When TbP (space group I4/mmm) is calculated with SevenNet-l3i5 (machine-learned potential), the volume is 23.1 Å³ per atom. Experimentally, TbP (Fm-3m) has a volume of 23.00 Å³/atom (diffraction).
We ran DFT-PBE on Lu6Co2In (space group Immm) and found that its largest spin moment on one atom is 0.000 μB.
We ran optB88-vdW on ε-InSe and found that its volume is 30.3 Å³ per atom.
When Nb2WMo2 (space group #166) is calculated with DFT-PBEsol, the density of states within about 0.2 eV of the Fermi level is 0.527 states/eV per atom.
We ran PET-MAD-S 1.6 (machine-learned potential) on MgZnO2 (space group P-3m1) (-2.4% uniaxial strain along [11-20]) and found that its energy relative to the unstrained cell is 4.723 meV/atom and its uniaxial stress, positive in tension is -6.802 GPa.
We ran PET-OMat-S+D3(BJ) (machine-learned potential) on Sb4Se3Te3 (space group P-1) (-1% biaxial strain in the (001) plane) and found that its volume is 28.8 Å³ per atom.
We ran DFT-PBEsol on Ca3PCl3 (space group #221) (+1.2% shear strain between [110] and [001]) and found that its energy relative to the unstrained cell is 0.238 meV/atom and its shear stress is 0.254 GPa.
We ran DFT-PBE on Ru5GeSi2 (space group #10) (-3% biaxial strain in the (100) plane) and found that its longest distance from Ru to its first shell of neighbours is 3.234 Å and its strain normal to the (100) plane is 4.877 %.
When ordered HgSe0.5Te0.5 (space group #156) (+3% uniaxial strain along [11-20]) is calculated with Stillinger-Weber (force field), the lowest optical phonon at the zone centre (negative if imaginary) is 40.68 cm⁻¹.
We ran WC on CoRu2Ni (space group #187) (on the lattice of MoRu2Ni) and found that its calculated band gap is 0.00 eV.
When Pb3Hg3S2Se4 (space group #99) is calculated with PET-MAD-S 1.6 (machine-learned potential), the energy of formation is -0.37 eV per atom.
We ran LAK on Na2MnV3O8 (space group R3) (remark: not the ground state) and found that its net moment is 0.57 μB per atom.
When PtIn2 (space group #225) is calculated with optB88-vdW, the energy of formation is -0.46 eV per atom.
We ran DFT-PBE on BeZnSeTe (space group P3m1) (-1.5% biaxial strain in the (0001) plane) (remark: without LO-TO splitting) and found that its top optical phonon is 499 cm⁻¹.
We ran WC on HfZr4Ti3Si8 (space group Pm) (remark: doubtful: it includes the strain energy of another functional's geometry) and found that its energy of formation is -0.92 eV per atom.
When CrMn3Ge4 (space group #146) (-3.6% uniaxial strain along [0001]) is calculated with DFT-PBE, the density of states within about 0.2 eV of the Fermi level is 0.667 states/eV per atom, the spin polarisation near the Fermi level is 12.58 %, the largest spin moment on one atom is 1.997 μB, the energy relative to the unstrained cell is 7.222 meV/atom and the uniaxial stress, positive in tension is -5.026 GPa.
When CoAgAl2 (space group #123) (spins ferromagnetic) is calculated with DFT-r2SCAN, the net moment is 0.15 μB per atom.
We ran DFT-PBE on ordered Ba0.5Ca0.5ZrO3 (space group #123) and found that its lattice constant a is 4.180 Å, its lattice constant c is 8.357 Å, its density is 5.183 g/cm³ and its mean distance to the nearest neighbour is 2.247 Å.
We ran PET-OMat-S (machine-learned potential) on PtCo2Ge6 (space group #71) and found that its bulk modulus is 118 GPa.
We ran PBE+D3(BJ) on ordered InP0.5As0.5 (space group #156) and found that its volume is 26.9 Å³ per atom.
We ran DFT-PBE on Mn2Ta2O7 (space group #227) (+1.6% biaxial strain in the (001) plane) (remark: not the ground state) and found that its mean electron mass is 0.40 electron masses.
When ZrNiSi2 (space group #26) (+1% biaxial strain in the (100) plane) is calculated with MACE-MPA-0 (machine-learned potential), the volume is 15.1 Å³ per atom.
When InAg3O2 (space group #51) is calculated with TPSS (remark: doubtful: it includes the strain energy of another functional's geometry), the energy of formation is -0.12 eV per atom.
We ran DFT (LDA) on In3Ga5N8 (space group Pm) and found that its mean electron mass is 0.11 electron masses.
When LaLi2GaO4 (space group C2/m) (at 10 GPa) is calculated with HSE06@PBE, the calculated band gap is 4.19 eV.
When ordered YSc0.5In0.5N2 (space group #166) (+3% biaxial strain in the (10-10) plane) is calculated with PET-MAD-S 1.6+D3(BJ) (machine-learned potential), the energy relative to the unstrained cell is 25.52 meV/atom and the mean in-plane stress, positive in tension is 9.782 GPa.
When 2H-SiC (started as wurtzite) is calculated with PET-OMat-S (machine-learned potential), the energy relative to the P3m1 structure is -535.0 meV/atom.
When ZnGeSn2N4 (space group I-4) (-1.6% biaxial strain in the (001) plane) is calculated with DFT-PBEsol, the lattice constant a is 4.878 Å, the lattice constant c is 9.327 Å, the density is 6.456 g/cm³, the mean distance to the nearest neighbour is 1.989 Å, the shortest distance from Sn to its first shell of neighbours is 2.110 Å and the longest distance from Sn to its first shell of neighbours is 2.293 Å.
When simple cubic Bi is calculated with rSCAN, the volume is 34.8 Å³ per atom. As measured, Bi (R-3m) has a volume of 35.07 Å³/atom (78 K, diffraction).
When Ge2V2Te5 (space group P-3m1) (P-3m1 order with 0% unlike pairs) is calculated with rVV10 (remark: doubtful), the density of states within about 0.4 eV of the Fermi level is 0.756 states/eV per atom and the spin polarisation near the Fermi level is 63.42 %.
When Pd5SiSn (space group #160) is calculated with DFT-PBE, the density is 9.561 g/cm³, the mean distance to the nearest neighbour is 2.610 Å, the lattice constant a is 4.258 Å, the lattice constant c is 22.52 Å and the mean distance from the Si site to its 13 nearest neighbours is 2.859 Å.
When LaSi2 (space group #191) (on the lattice of LaGa2) is calculated with DFT-PBE, the calculated band gap is 0.00 eV. In the lab, unstrained LaSi2 (C_c) shows a band gap of 0 eV (a metal, no gap).